BaSrHf2O6 (R3), at 2.5 GPa by SCAN+rVV10 -> theoretical band-gap energy 5.07 eV
stannite Cu2HgSnSe4 (I-42m), +1.5% shear strain between [001] and [110] by DFT-PBEsol -> theoretical band-gap energy 0.00 eV; vs expt.: unstrained Cu2HgSnSe4 (stannite, I-42m): band gap = 0.17 eV (300 K, direct)
Mg4NbPN6 (Cm), on the lattice of Mg4AsPN6 by RS-DDH -> theoretical band-gap energy 4.07 eV
CGe2Si (P-4m2), at a pressure of 3 GPa by DFT (LDA) -> theoretical band-gap energy 0.00 eV
AgAsCl6Cs (C2), uniaxial [001] strain of +0.5% by hybrid DFT (HSE06) -> theoretical band-gap energy 0.00 eV
AgPd (C2/m) by DFT (r2SCAN) -> theoretical band-gap energy 0.00 eV
IrSi2TaZr (F222) by hybrid DFT (HSE06) (remark: doubtful: it relaxed to a cell whose proportions differ from the given one's by over 8%) -> theoretical band-gap energy 0.00 eV
CuMgRuZr (P4mm) by hybrid DFT (HSE06) -> theoretical band-gap energy 0.00 eV
AgBaPdSr (Amm2), -1% (001) biaxial strain by MS1 -> theoretical band-gap energy 0.00 eV
CuMnNi2 (C2/c) by HISS (remark: not the ground state) -> theoretical band-gap energy 0.00 eV
InNSc2Ti (P4/mmm) by DFT (r2SCAN) -> theoretical band-gap energy 0.00 eV
AlGa2InSb4 (P-42m) by DD-RSH-CAM -> theoretical band-gap energy 0.71 eV
GeSi3Ta2 (Cm) by DFT (r2SCAN) -> theoretical band-gap energy 0.00 eV; vs expt.: TaGe0.5Si1.5 (alloy): band gap = 0 eV (metallic, no gap)
Hf3Se5Te3W (P3m1) by MN15-L -> theoretical band-gap energy 0.00 eV
Mg4Zn3O7 (I4/mmm) by revPBE0 -> theoretical band-gap energy 4.42 eV
AgCl6Cs2Rh (P-3m1), -2% (10-10) biaxial strain by hybrid DFT (HSE06) -> theoretical band-gap energy 2.42 eV
S3Se3Sn2Zr (P3m1), [11-20] axis strained by +1.5%, remaining dimensions unchanged by sX-LDA -> theoretical band-gap energy 1.02 eV
As3In5S3 (Pmm2) by hybrid DFT (HSE06) -> theoretical band-gap energy 1.02 eV
half-Heusler GeIrNb by TASK -> theoretical band-gap energy 1.02 eV
BaRaTe6 (P-4) by HSEsol+SOC -> theoretical band-gap energy 1.09 eV
Ge2Y (Fddd) by BEEF-vdW -> theoretical band-gap energy 0.00 eV; vs expt.: Ge2Y (Cc (tetragonal), I41/amd): band gap = 0 eV (a metal, no gap)
AgPS (Pnma), at a pressure of 3 GPa by hybrid DFT (HSE06) -> theoretical band-gap energy 0.83 eV
AlRu (P42/mmc) by PBEsol+DMFT -> theoretical band-gap energy 0.00 eV; vs expt.: AlRu (Pm-3m): band gap = 0 eV (metallic, no gap)
Cs2NaHgF6 (Fm-3m), at 4 GPa by DFT-PBEsol (remark: doubtful: a missing or small moment may come from starting with too little spin, or none) -> theoretical band-gap energy 0.00 eV
SnPtS2Se2 (C2/m) by r²SCAN+D3(BJ) -> theoretical band-gap energy 0.57 eV
Cu2MgSeSiTe3 (Cm), +0.75% (001) biaxial strain by hybrid DFT (HSE06) -> theoretical band-gap energy 1.63 eV
CuIr2Ta (P4/mmm), keeping the TaCo2Cu lattice by SG4 -> theoretical band-gap energy 0.00 eV
GeBiSe3 (P-31m) by DFT (LDA) -> theoretical band-gap energy 0.00 eV
Ir2NiZr (P4/mmm) by HSE12s -> theoretical band-gap energy 0.00 eV
AgTlTe (P4/nmm) by DFT (r2SCAN) -> theoretical band-gap energy 0.74 eV
CGe2SnTi2 (I-4m2), keeping the SnSi2CGe2 lattice by hybrid DFT (HSE06) -> theoretical band-gap energy 0.00 eV
O9PbTi4 (C2), keeping the PbGe4O9 lattice by hybrid DFT (HSE06) -> theoretical band-gap energy 4.29 eV